Simulation summary

We ran hybrid DFT (HSE06) on Cs2N2Br [C2/m] and found that its largest magnitude of the magnetisation integrated over one N-centred atomic sphere is 0.14 μB. When BaGaF6 [R-3m] is calculated with hybrid DFT (HSE06), the largest magnitude of the magnetisation integrated over one F-centred atomic sphere is 0.17 μB. When C20H16Cu2N4O21V8 [P-1] is calculated with hybrid DFT (HSE06), the largest magnitude of the magnetisation integrated over one Cu-centred atomic sphere is 0.73 μB and the largest magnitude of the magnetisation integrated over one V-centred atomic sphere is 0.64 μB. We ran hybrid DFT (HSE06) on CuFe2O4 [P4122] and found that its largest magnitude of the magnetisation integrated over one Fe-centred atomic sphere is 3.95 μB and its largest magnitude of the magnetisation integrated over one Cu-centred atomic sphere is 0.73 μB. We ran hybrid DFT (HSE06) on Na2NiPd2O6 [C2/m] and found that its largest magnitude of the magnetisation integrated over one Ni-centred atomic sphere is 1.70 μB. We ran hybrid DFT (HSE06) on Rb2NbBr2Cl4 [I4/mmm] and found that its largest magnitude of the magnetisation integrated over one Nb-centred atomic sphere is 0.64 μB. When CuBr2 [C2/m] is calculated with hybrid DFT (HSE06), the largest magnitude of the magnetisation integrated over one Cu-centred atomic sphere is 0.56 μB and the largest magnitude of the magnetisation integrated over one Br-centred atomic sphere is 0.15 μB. Experiment gives it an ordered moment of 0.39 μB (for Cu, at 1.8 K, by neutron diffraction, on a powder). When AgTi2Te4 [P-1] is calculated with hybrid DFT (HSE06), the largest magnitude of the magnetisation integrated over one Ti-centred atomic sphere is 0.56 μB. We ran hybrid DFT (HSE06) on Na2Fe(SO4)2·2H2O [P21/c] and found that its largest magnitude of the magnetisation integrated over one Fe-centred atomic sphere is 3.50 μB. We ran hybrid DFT (HSE06) on Cu3O2F2 [P21/c] and found that its largest magnitude of the magnetisation integrated over one Cu-centred atomic sphere is 0.75 μB. We ran hybrid DFT (HSE06) on K3LiHg2F9 [P-3m1] and found that its largest magnitude of the magnetisation integrated over one Hg-centred atomic sphere is 0.17 μB and its largest magnitude of the magnetisation integrated over one F-centred atomic sphere is 0.12 μB. When Ac2CoSnO6 [C2/m] is calculated with hybrid DFT (HSE06), the largest magnitude of the magnetisation integrated over one Co-centred atomic sphere is 2.62 μB. We ran hybrid DFT (HSE06) on cubic perovskite SrFeO3 and found that its largest magnitude of the magnetisation integrated over one Fe-centred atomic sphere is 3.53 μB. As measured, SrFeO3 (Pm-3m) has an ordered moment of 2.7 μB (perovskite, for Fe, 77 K, helical spin structure). When double perovskite La2CuIrO6 [P21/c] is calculated with hybrid DFT (HSE06), the largest magnitude of the magnetisation integrated over one Cu-centred atomic sphere is 0.75 μB and the largest magnitude of the magnetisation integrated over one Ir-centred atomic sphere is 0.55 μB. In experiments on La2CuIrO6 (triclinic double perovskite, P-1), the ordered moment is 0.69 μB (for Cu, 1.6 K, neutron powder diffraction) and the ordered moment is 0.45 μB (for Ir, 1.6 K, neutron powder diffraction). We ran hybrid DFT (HSE06) on Sr2Co(PO4)2 [P21/c] and found that its largest magnitude of the magnetisation integrated over one Co-centred atomic sphere is 2.63 μB. When PdTa4S8 [P63/mmc] is calculated with hybrid DFT (HSE06), the largest magnitude of the magnetisation integrated over one Pd-centred atomic sphere is 0.73 μB and the largest magnitude of the magnetisation integrated over one Ta-centred atomic sphere is 0.15 μB. When NaNiFeF6 [P-31c] is calculated with hybrid DFT (HSE06), the largest magnitude of the magnetisation integrated over one Fe-centred atomic sphere is 4.13 μB, the largest magnitude of the magnetisation integrated over one Ni-centred atomic sphere is 1.76 μB and the largest magnitude of the magnetisation integrated over one F-centred atomic sphere is 0.12 μB. When VP4O12 [Pbcn] is calculated with hybrid DFT (HSE06), the largest magnitude of the magnetisation integrated over one V-centred atomic sphere is 0.79 μB. When Li6VCl8 [Fm-3m] is calculated with hybrid DFT (HSE06), the largest magnitude of the magnetisation integrated over one V-centred atomic sphere is 2.50 μB. We ran hybrid DFT (HSE06) on FeNbF6 [P-1] and found that its largest magnitude of the magnetisation integrated over one Fe-centred atomic sphere is 3.46 μB and its largest magnitude of the magnetisation integrated over one Nb-centred atomic sphere is 0.48 μB. When CsSrMnBr5 [C2/c] is calculated with hybrid DFT (HSE06), the largest magnitude of the magnetisation integrated over one Mn-centred atomic sphere is 4.45 μB. When V(OH)F [P212121] is calculated with hybrid DFT (HSE06), the largest magnitude of the magnetisation integrated over one V-centred atomic sphere is 2.29 μB. When Rb3Sr2PtO6 [C2/m] is calculated with hybrid DFT (HSE06), the largest magnitude of the magnetisation integrated over one Pt-centred atomic sphere is 0.41 μB and the largest magnitude of the magnetisation integrated over one O-centred atomic sphere is 0.11 μB. We ran hybrid DFT (HSE06) on AlTa2O6 [P42/mnm] and found that its largest magnitude of the magnetisation integrated over one Ta-centred atomic sphere is 0.19 μB. When Ba3CaMo2O9 [C2] is calculated with hybrid DFT (HSE06), the largest magnitude of the magnetisation integrated over one Mo-centred atomic sphere is 0.46 μB. When NaBaCr2F9 [P21/c] is calculated with hybrid DFT (HSE06), the largest magnitude of the magnetisation integrated over one Cr-centred atomic sphere is 2.39 μB. We ran hybrid DFT (HSE06) on Cs2Cu3NiF10 [P-1] and found that its largest magnitude of the magnetisation integrated over one Ni-centred atomic sphere is 1.75 μB and its largest magnitude of the magnetisation integrated over one Cu-centred atomic sphere is 0.83 μB. We ran hybrid DFT (HSE06) on Rb3PbCe2S6 [C2/m] and found that its largest magnitude of the magnetisation integrated over one Ce-centred atomic sphere is 0.65 μB. When InVF4 [C2/c] is calculated with hybrid DFT (HSE06), the largest magnitude of the magnetisation integrated over one V-centred atomic sphere is 1.52 μB. We ran hybrid DFT (HSE06) on α-Cu2P2O7 [C2/c] and found that its largest magnitude of the magnetisation integrated over one Cu-centred atomic sphere is 0.79 μB. When V2O2(OH)3 [Cm] is calculated with hybrid DFT (HSE06), the largest magnitude of the magnetisation integrated over one V-centred atomic sphere is 1.40 μB and the largest magnitude of the magnetisation integrated over one O-centred atomic sphere is 0.19 μB. We ran hybrid DFT (HSE06) on Ba4YPt3O12 [C2/m] and found that its largest magnitude of the magnetisation integrated over one Pt-centred atomic sphere is 0.14 μB and its largest magnitude of the magnetisation integrated over one O-centred atomic sphere is 0.11 μB.